Computed values

- HgAt₂O₆ [P2₁, No. 4]: DFT (r2SCAN) calculated Eg^dir 2.88 eV, calculated band gap in the presence of spin-orbit coupling 2.08 eV, calculated minimum vertical band gap in the presence of SOC 2.08 eV
- Li₆CoO₄ [P4₂/nmc, No. 137]: hybrid DFT (HSE06) calculated Eg^dir 4.38 eV
- BaAgCuBr₅ [C2/c, No. 15]: hybrid DFT (HSE06) calculated Eg^dir 0.32 eV
- BaSnVF₆ [P1, No. 1]: hybrid DFT (HSE06) calculated Eg^dir 3.04 eV, calculated band gap in the presence of spin-orbit coupling 2.98 eV
- TlBaVS₄ [P2₁/m, No. 11]: hybrid DFT (HSE06) calculated Eg^dir 2.58 eV, calculated band gap in the presence of spin-orbit coupling 2.43 eV, calculated minimum vertical band gap in the presence of SOC 2.56 eV
- ordered Cd₀.₇₅Zn₀.₂₅O [P4̄3m, No. 215]: hybrid DFT (HSE06) calculated Eg^dir 1.21 eV, calculated band gap in the presence of spin-orbit coupling 1.20 eV, calculated minimum vertical band gap in the presence of SOC 1.20 eV [lab value: Cd0.75Zn0.25O (alloy, Fm-3m): optical gap = 2.8 eV]
- K₄CuSi₂O₇ [P1̄, No. 2]: hybrid DFT (HSE06) calculated Eg^dir 3.84 eV
- Na₅Gd₄Si₄O₁₆F [I4̄, No. 82]: DFT (r2SCAN) calculated Eg^dir 5.13 eV
- RbLi2F3 [I4/mmm]: DFT (r2SCAN) calculated Eg^dir 8.40 eV
- LiPuSbS4 [Imma]: hybrid DFT (HSE06) calculated Eg^dir 0.87 eV
- CaCr2O(PO4)2 [Pnma]: hybrid DFT (HSE06) calculated Eg^dir 3.81 eV
- Li₃BiMg₂O₆ [C2/m, No. 12]: hybrid DFT (HSE06) calculated Eg^dir 3.92 eV, calculated band gap in the presence of spin-orbit coupling 3.75 eV, calculated minimum vertical band gap in the presence of SOC 3.95 eV
- RbPdH [Cmcm, No. 63]: hybrid DFT (HSE06) calculated Eg^dir 1.85 eV, calculated band gap in the presence of spin-orbit coupling 1.74 eV
- BaErF₅ [C2/c, No. 15]: hybrid DFT (HSE06) (remark: 4f levels left out) calculated Eg^dir 9.63 eV
- Cs₃Y₃ZrSe₈ [R3̄m, No. 166]: hybrid DFT (HSE06) calculated Eg^dir 2.17 eV, calculated band gap in the presence of spin-orbit coupling 2.01 eV, calculated minimum vertical band gap in the presence of SOC 2.01 eV
- C₁₈H₁₂BrN₅O [P1̄, No. 2]: hybrid DFT (HSE06) calculated Eg^dir 4.18 eV, calculated band gap in the presence of spin-orbit coupling 4.11 eV